First-principles data

CdZnO2 (P-4m2), +0.75% uniaxial strain along [100]; GGA-PBEsol; lattice parameter c 4.873 angstrom; crystal density 6.257 g cm⁻³; mean nearest-neighbour distance 2.037 angstrom; d_min(Cd–first shell) 2.189 angstrom; distance from Cd to its farthest first-shell neighbor 2.190 angstrom; average Poisson strain -0.280 %
hexagonal VTi6SiC4 (P-6m2, #187), +1% isotropic strain within the (10-10) plane; GGA-PBEsol; lattice parameter c 18.33 angstrom; crystal density 4.756 g cm⁻³; mean nearest-neighbour distance 2.201 angstrom; d_min(V–first shell) 2.855 angstrom; distance from V to its farthest first-shell neighbor 3.042 angstrom; (10-10) out-of-plane strain -0.567 %
rhombohedral HfSiC2 (R3m, #160); GGA-PBEsol (remark: doubtful); lattice parameter c 16.69 angstrom
orthorhombic Ti2CaPbO6 (Pmm2, #25); GGA-PBEsol (remark: doubtful); lattice parameter c 4.425 angstrom
tetragonal ZrHfGe2O8 (I-4, #82), under uniaxial strain of -0.5% in the [110] direction; GGA-PBE; lattice parameter c 10.66 angstrom; crystal density 7.066 g cm⁻³; mean nearest-neighbour distance 1.851 angstrom; d_min(Hf–first shell) 2.127 angstrom; distance from Hf to its farthest first-shell neighbor 2.277 angstrom; average Poisson strain 0.164 %
rhombohedral ScKO2 (R-3m, #166), under uniaxial strain of -3% in the [1-100] direction; GGA-PBEsol; lattice parameter c 18.29 angstrom; crystal density 3.630 g cm⁻³; mean nearest-neighbour distance 2.249 angstrom; d_min(O–first shell) 2.109 angstrom; distance from O to its farthest first-shell neighbor 2.147 angstrom; average Poisson strain 0.664 %; vs experimental value: unstrained ScKO2 (R-3m): c = 18.3 Å (powder, X-ray diffraction); unstrained ScKO2 (α-NaFeO2 type, R-3m): density 3.46 g/cm³ (powder)
tetragonal AlAsS2Se2 (P-4, #81), under uniaxial strain of -1% in the [110] direction; PBE+D3(BJ); lattice parameter c 8.406 angstrom; crystal density 3.451 g cm⁻³; mean nearest-neighbour distance 2.287 angstrom; d_min(Al–first shell) 2.276 angstrom; distance from Al to its farthest first-shell neighbor 2.416 angstrom; average Poisson strain 0.487 %
SnSi4Ge5 (R3m), -1% biaxial strain in the (10-10) plane; GGA-PBEsol; lattice parameter c 48.60 angstrom; crystal density 4.433 g cm⁻³; mean nearest-neighbour distance 2.399 angstrom; d_min(Sn–first shell) 2.532 angstrom; distance from Sn to its farthest first-shell neighbor 2.614 angstrom; (10-10) out-of-plane strain 0.633 %
Sr2TiSnO6 (I4/m), -0.8% uniaxial strain along [100]; GGA-PBEsol; lattice parameter c 8.038 angstrom; crystal density 5.854 g cm⁻³; mean nearest-neighbour distance 2.085 angstrom; d_min(Ti–first shell) 1.945 angstrom; distance from Ti to its farthest first-shell neighbor 1.961 angstrom; average Poisson strain 0.205 %
LaYAu2Bi4 (P4mm), -2% uniaxial strain along [100]; GGA-PBEsol; lattice parameter c 9.785 angstrom; crystal density 11.66 g cm⁻³; mean nearest-neighbour distance 3.092 angstrom; d_min(Bi–first shell) 2.930 angstrom; distance from Bi to its farthest first-shell neighbor 3.924 angstrom; average Poisson strain 0.754 %
Pb2ZnN2 (I4/mmm), at 10 GPa; GGA-PBEsol (remark: doubtful); lattice parameter c 11.73 angstrom; d_min(Pb–first shell) 2.292 angstrom; distance from Pb to its farthest first-shell neighbor 2.292 angstrom
tetragonal ordered Hf0.5Zr0.5N (P4/mmm, #123), +1% isotropic strain within the (100) plane; GGA-PBEsol; lattice parameter c 4.571 angstrom; crystal density 10.55 g cm⁻³; mean nearest-neighbour distance 2.264 angstrom; d_min(N–first shell) 2.264 angstrom; distance from N to its farthest first-shell neighbor 2.285 angstrom; (100) out-of-plane strain -0.678 %
MgGe2SnO5 (P3m1); rVV10 (remark: doubtful); lattice parameter c 14.80 angstrom
SnCsI2Br perovskite (P4/mmm, #123), under uniaxial strain of +1% in the [100] direction; GGA-PBEsol; lattice parameter c 5.746 angstrom; crystal density 4.389 g cm⁻³; mean nearest-neighbour distance 3.234 angstrom; d_min(I–first shell) 3.088 angstrom; distance from I to its farthest first-shell neighbor 3.121 angstrom; average Poisson strain -0.098 %
CuAu-ordered Al0.5Ga0.5As (P-4m2, #115), under uniaxial strain of +1% in the [100] direction; DFT-LDA; lattice parameter c 5.581 angstrom; crystal density 4.606 g cm⁻³; mean nearest-neighbour distance 2.431 angstrom; d_min(As–first shell) 2.431 angstrom; distance from As to its farthest first-shell neighbor 2.439 angstrom; average Poisson strain -0.248 %
rhombohedral AuSbSSe (R3m, #160), at a pressure of 4 GPa; GGA-PBEsol (remark: doubtful); lattice parameter c 23.23 angstrom
rhombohedral Zr2Hf2N3 (R3m, #160), -1.5% isotropic strain within the (10-10) plane; GGA-PBE; lattice parameter c 31.44 angstrom; crystal density 10.32 g cm⁻³; mean nearest-neighbour distance 2.244 angstrom; d_min(N–first shell) 2.205 angstrom; distance from N to its farthest first-shell neighbor 2.324 angstrom; (10-10) out-of-plane strain 1.116 %
tetragonal Pd2BaCSe (P4mm, #99), +2% isotropic strain within the (100) plane; GGA-PBEsol; lattice parameter c 6.433 angstrom; crystal density 7.617 g cm⁻³; mean nearest-neighbour distance 2.462 angstrom; d_min(Ba–first shell) 3.214 angstrom; distance from Ba to its farthest first-shell neighbor 3.402 angstrom; (100) out-of-plane strain -1.851 %
rhombohedral AlAg (R-3m, #166), under uniaxial strain of -2% in the [1-100] direction; GGA-PBEsol; lattice parameter c 13.20 angstrom; crystal density 6.925 g cm⁻³; mean nearest-neighbour distance 2.736 angstrom; d_min(Ag–first shell) 2.736 angstrom; distance from Ag to its farthest first-shell neighbor 2.971 angstrom; average Poisson strain 0.978 %
GeSc4Te7 (P-3m1); rev-vdW-DF2 (remark: doubtful); lattice parameter c 23.77 angstrom
tetragonal TiZrSn2O6 (P4mm, #99); GGA-PBE (remark: doubtful); lattice parameter c 9.211 angstrom
rhombohedral ordered Sn0.5Ge0.5N (R3m, #160); GGA-PBE (remark: doubtful); lattice parameter c 24.22 angstrom
trigonal NbSiC2 (P3m1, #156); GGA-PBE (remark: doubtful); lattice parameter c 11.01 angstrom
hexagonal NiMg2, +1.2% isotropic strain within the (10-10) plane; GGA-PBEsol; lattice parameter c 13.21 angstrom; crystal density 3.518 g cm⁻³; mean nearest-neighbour distance 2.624 angstrom; d_min(Ni–first shell) 2.564 angstrom; distance from Ni to its farthest first-shell neighbor 2.688 angstrom; (10-10) out-of-plane strain -0.812 %; vs experimental value: unstrained NiMg2 (P6222): a = 5.205, c = 13.236 Å; unstrained NiMg2 (hexagonal, P6222): density 3.43 g/cm³ (calculated from unit cell)
rhombohedral Nb5ZrN6 (R32, #155), +4.5% isotropic strain within the (10-10) plane; r²SCAN; lattice parameter c 17.45 angstrom; crystal density 7.652 g cm⁻³; mean nearest-neighbour distance 2.236 angstrom; d_min(Nb–first shell) 2.216 angstrom; distance from Nb to its farthest first-shell neighbor 2.331 angstrom; (10-10) out-of-plane strain -2.470 %
defect chalcopyrite CdIn2Se4 (I-4), +1.2% biaxial strain in the (100) plane; GGA-PBE; lattice parameter c 11.92 angstrom; crystal density 5.111 g cm⁻³; mean nearest-neighbour distance 2.647 angstrom; d_min(In–first shell) 2.639 angstrom; distance from In to its farthest first-shell neighbor 2.644 angstrom; (100) out-of-plane strain -1.340 %; vs experimental value: unstrained CdIn2Se4 (β, I-4): a = 5.81, c = 11.62 Å, density 5.54 g/cm³
rhombohedral In2AuPtGe2 (R-3m, #166), under uniaxial strain of -1.6% in the [11-20] direction; GGA-PBE; lattice parameter c 24.12 angstrom; crystal density 9.646 g cm⁻³; mean nearest-neighbour distance 2.719 angstrom; d_min(In–first shell) 2.769 angstrom; distance from In to its farthest first-shell neighbor 3.602 angstrom; average Poisson strain 0.761 %
hexagonal InB3N4 (P-6m2, #187); PBE+D3(BJ) (remark: doubtful); lattice parameter c 12.87 angstrom
tetragonal AuBr (I4_1/amd, #141), at a pressure of 4 GPa; GGA-PBE (remark: doubtful); lattice parameter c 9.148 angstrom; mean nearest-neighbour distance 2.450 angstrom; d_min(Br–first shell) 2.450 angstrom; distance from Br to its farthest first-shell neighbor 2.450 angstrom; vs experimental value: AuBr (I41/amd) at ambient pressure: a = 6.94, c = 9.252 Å (diffraction)
Ag6InSn (P4/mmm), +2% biaxial strain in the (100) plane; GGA-PBE; lattice parameter c 8.698 angstrom; crystal density 9.444 g cm⁻³; mean nearest-neighbour distance 2.980 angstrom; d_min(In–first shell) 2.977 angstrom; distance from In to its farthest first-shell neighbor 3.054 angstrom; (100) out-of-plane strain -3.119 %
hexagonal NbP (P-6m2, #187), -1.5% isotropic strain within the (10-10) plane; r²SCAN; lattice parameter c 3.273 angstrom; crystal density 6.541 g cm⁻³; mean nearest-neighbour distance 2.522 angstrom; d_min(Nb–first shell) 2.522 angstrom; distance from Nb to its farthest first-shell neighbor 2.533 angstrom; (10-10) out-of-plane strain 1.426 %; vs experimental value: unstrained NbP (tetragonal, I41md): density 6.5 g/cm³ (298 K)
tetragonal Rb2FBr (P4/mbm, #127), under uniaxial strain of +0.5% in the [100] direction; GGA-PBE; lattice parameter c 3.936 angstrom; crystal density 3.450 g cm⁻³; mean nearest-neighbour distance 2.966 angstrom; d_min(F–first shell) 2.753 angstrom; distance from F to its farthest first-shell neighbor 2.753 angstrom; average Poisson strain -0.066 %